First-principles data

[HSE] Pb3CdTe4 (space group Pmmm): volume per atom = 32.9 Å³ per atom
[r²SCAN] orthorhombic Zr₂WTaC₄ (space group Pmm2): volume per atom = 12.2 Å³ per atom
[GFN1-xTB (tight binding)] w-indium nitride, biaxially strained by -1.5% in the (101̄0) plane: volume per atom = 17.1 Å³ per atom; vs lab value: unstrained InN (P63mc): volume 15.39 Å³/atom (diffraction)
[PET-OMAD-S (machine-learned potential)] PtAg2 (space group Cmcm): volume per atom = 16.0 Å³ per atom
[EAM (force field)] 4H-silver (space group P6₃/mmc), biaxially strained by -1% in the (0001) plane: volume per atom = 16.9 Å³ per atom; vs lab value: unstrained Ag (P63/mmc): volume 18.04 Å³/atom (diffraction)
[rev-vdW-DF2] trigonal Hg₃Cd₃S₂Se₄ (space group P3m1): volume per atom = 28.8 Å³ per atom
[GGA-PBEsol] Sn4PbS2Se3 (space group Imm2), at 2 GPa: volume per atom = 24.8 Å³ per atom
[PET-OMAD-S (machine-learned potential)] tetragonal ZnLi₃ (space group I4/mmm): volume per atom = 15.9 Å³ per atom
[LDA] rhombohedral yttrium indium oxide (space group R3c): volume per atom = 13.2 Å³ per atom; vs lab value: YInO3 (P63cm): volume 13.86 Å³/atom (diffraction)
[PET-MAD-S 1.6 (machine-learned potential)] Pb2CdSSe2 (space group Imm2): volume per atom = 26.3 Å³ per atom
[vdW-DF-cx] tetragonal Cu₃ScMg₂ (space group P4/mmm): volume per atom = 15.8 Å³ per atom
[GGA-PBEsol] pyrophanite (MnTiO3) (space group R-3): volume per atom = 10.5 Å³ per atom; vs lab value: volume 10.89 Å³/atom (diffraction)
[GGA-PBEsol] chalcopyrite AgGaS2 (space group I-42d), +1.5% uniaxial strain along [001]: volume per atom = 21.0 Å³ per atom; vs lab value: unstrained AgGaS2 (I-42d): volume 21.15 Å³/atom (diffraction)
[OFR2] cubic AgLuFr₂I₆ (space group Fm3̄m): volume per atom = 41.4 Å³ per atom
[r2SCAN+rVV10] OsPt5 (space group Cmmm): volume per atom = 14.9 Å³ per atom
[OFR2] SrYAl4 (space group I-4m2): volume per atom = 24.4 Å³ per atom
[HSEsol+SOC] tetragonal AlHfSc (space group P4/nmm): volume per atom = 21.6 Å³ per atom
[r²SCAN] β-silicon nitride (space group P6₃/m), uniaxial strain ∥ [112̄0]: -1.5%: volume per atom = 10.3 Å³ per atom; vs lab value: unstrained Si3N4 (P63/m): volume 10.42 Å³/atom (diffraction)
[HSE] monoclinic PbGeSi₄ (space group Cm): volume per atom = 23.1 Å³ per atom
[WC] Mg2PdO4 (space group Cmmm): volume per atom = 11.1 Å³ per atom
[LDA] orthorhombic PtIrWV (space group Pmmm): volume per atom = 14.0 Å³ per atom
[GGA-PBEsol] trigonal La₃C₂ (space group P3̄m1): volume per atom = 24.4 Å³ per atom
[HSE] monoclinic In₂ScS₄Br (space group C2/m): volume per atom = 23.1 Å³ per atom
[r²SCAN] orthorhombic tridymite (silica) (space group C222₁), biaxially strained by +1% in the (001) plane: volume per atom = 15.2 Å³ per atom; vs lab value: unstrained SiO2 (C2221): volume 15.08 Å³/atom (diffraction)